- Zr2Sn [P6_3/mmc, hexagonal], Mo dopant on a Zr site (Mo_Zr) (11-fold site), 1 in 24: HSE06 electronic density of states near the Fermi level (within about 0.4 eV) 0.479 states/eV per atom
- Mg2Ru2P [C2/m], neutral O interstitial, 30-atom cell: LDA electronic density of states near the Fermi level (within about 0.4 eV) 0.393 states/eV per atom
- SnS [I4/m, tetragonal], (100) surface plane, 11.1 Å film: MS-PBEl EA 3.61 eV; vs lab value: SnS (orthorhombic (GeS-type, Pnma)): electron affinity 3.78 eV ((100) face, photoemission plus optical absorption)
- MgCN2 [F222, orthorhombic]: PET-OMat-S (machine-learned potential) average volume per atom 14.3 Å³/atom